DFT results

PbCdSnS₃ (space group P3m1) | DFT (PBEsol) | elastic constant C13 52.56 GPa | elastic constant C33 92.50 GPa | elastic constant C44 32.37 GPa | polycrystalline Poisson's ratio ν (Hill average) 0.326 | aggregate compressional wave velocity V_P 4.000 km s⁻¹ | transverse elastic wave velocity in the polycrystal 2.031 km s⁻¹
FeCo₂Pt₅Ni₂ (space group P4/mmm) | DFT (PBEsol) | elastic constant C13 189.1 GPa | elastic constant C33 338.2 GPa | elastic constant C44 139.2 GPa | largest on-site spin moment 2.891 Bohr magnetons | polycrystalline Poisson's ratio ν (Hill average) 0.299 | aggregate compressional wave velocity V_P 4.989 km s⁻¹
Mg2Al2Se3Te2 (space group P-3m1) | PBEsol+D3(BJ) | elastic constant C13 20.28 GPa | elastic constant C33 76.85 GPa | elastic constant C44 17.27 GPa | polycrystalline Poisson's ratio ν (Hill average) 0.274
Fe₆Co (space group R3̄m) | DFT (PBEsol) | elastic constant C13 124.8 GPa | elastic constant C33 370.5 GPa | elastic constant C44 89.11 GPa | largest on-site spin moment 2.486 Bohr magnetons | polycrystalline Poisson's ratio ν (Hill average) 0.295 | aggregate compressional wave velocity V_P 6.324 km s⁻¹
MoRhPt (space group I4mm) | DFT (PBEsol) | elastic constant C13 210.7 GPa | elastic constant C33 451.9 GPa | elastic constant C44 158.8 GPa | polycrystalline Poisson's ratio ν (Hill average) 0.288 | aggregate compressional wave velocity V_P 5.603 km s⁻¹ | transverse elastic wave velocity in the polycrystal 3.055 km s⁻¹
Y2ZnAl (space group P4/mmm) | DFT (PBEsol) | elastic constant C13 54.85 GPa | elastic constant C33 98.00 GPa | elastic constant C44 63.20 GPa | polycrystalline Poisson's ratio ν (Hill average) 0.248 | aggregate compressional wave velocity V_P 4.937 km s⁻¹ | transverse elastic wave velocity in the polycrystal 2.859 km s⁻¹
TiPd2Zn3 (space group P4mm) | DFT (PBEsol) | elastic constant C13 121.9 GPa | elastic constant C33 194.5 GPa | elastic constant C44 70.43 GPa | largest on-site spin moment 0.363 Bohr magnetons | polycrystalline Poisson's ratio ν (Hill average) 0.392
MnFe₂ZnN (space group P4/mmm) | r2SCAN meta-GGA | elastic constant C13 78.64 GPa | elastic constant C33 305.9 GPa | elastic constant C44 31.08 GPa | largest on-site spin moment 3.227 Bohr magnetons | polycrystalline Poisson's ratio ν (Hill average) 0.342 | aggregate compressional wave velocity V_P 5.984 km s⁻¹
MgTiIrPt (space group I4̄m2) | DFT (PBEsol) | elastic constant C13 156.2 GPa | elastic constant C33 281.0 GPa | elastic constant C44 109.2 GPa | polycrystalline Poisson's ratio ν (Hill average) 0.297 | aggregate compressional wave velocity V_P 4.992 km s⁻¹ | transverse elastic wave velocity in the polycrystal 2.681 km s⁻¹
Fe₇Ir (space group I4/mmm) | DFT (PBEsol) | elastic constant C13 171.8 GPa | elastic constant C33 307.1 GPa | elastic constant C44 123.4 GPa | largest on-site spin moment 2.446 Bohr magnetons | polycrystalline Poisson's ratio ν (Hill average) 0.304 | aggregate compressional wave velocity V_P 5.693 km s⁻¹
BeCd₂ZnS₄ (space group R3m) | DFT (PBEsol) | elastic constant C13 49.37 GPa | elastic constant C33 145.8 GPa | elastic constant C44 20.41 GPa | polycrystalline Poisson's ratio ν (Hill average) 0.346 | aggregate compressional wave velocity V_P 4.843 km s⁻¹ | transverse elastic wave velocity in the polycrystal 2.352 km s⁻¹
Hf₂TiCrN₄ (space group I4̄m2) | DFT (PBEsol) | elastic constant C13 121.5 GPa | elastic constant C33 566.2 GPa | elastic constant C44 127.3 GPa | largest on-site spin moment 2.249 Bohr magnetons | polycrystalline Poisson's ratio ν (Hill average) 0.255 | aggregate compressional wave velocity V_P 6.797 km s⁻¹
Zr₂Pd₂AlSb (space group I4̄2d) | DFT (PBEsol) | elastic constant C13 97.77 GPa | elastic constant C33 195.1 GPa | elastic constant C44 66.80 GPa | polycrystalline Poisson's ratio ν (Hill average) 0.304 | aggregate compressional wave velocity V_P 5.309 km s⁻¹ | transverse elastic wave velocity in the polycrystal 2.818 km s⁻¹
Co2FeAl (space group I4/mmm) | r2SCAN meta-GGA | elastic constant C13 152.6 GPa | elastic constant C33 303.3 GPa | elastic constant C44 163.0 GPa | largest on-site spin moment 2.946 Bohr magnetons | polycrystalline Poisson's ratio ν (Hill average) 0.254 | aggregate compressional wave velocity V_P 7.014 km s⁻¹; vs expt.: CoFe0.5Al0.5 (Pm-3m): ordered moment 2.68 μB (film, 10 nm, for Fe, 300 K, XMCD sum rules)
Ru₂Co₅ (space group R3̄m) | DFT (PBEsol) | elastic constant C13 135.3 GPa | elastic constant C33 485.4 GPa | elastic constant C44 112.1 GPa | largest on-site spin moment 1.703 Bohr magnetons | polycrystalline Poisson's ratio ν (Hill average) 0.285 | aggregate compressional wave velocity V_P 6.437 km s⁻¹
ordered Mg₀.₂Cd₀.₆Zn₀.₂Te (space group R3m) | DFT (PBEsol) | elastic constant C13 28.11 GPa | elastic constant C33 70.92 GPa | elastic constant C44 12.24 GPa | polycrystalline Poisson's ratio ν (Hill average) 0.344 | aggregate compressional wave velocity V_P 3.360 km s⁻¹ | transverse elastic wave velocity in the polycrystal 1.639 km s⁻¹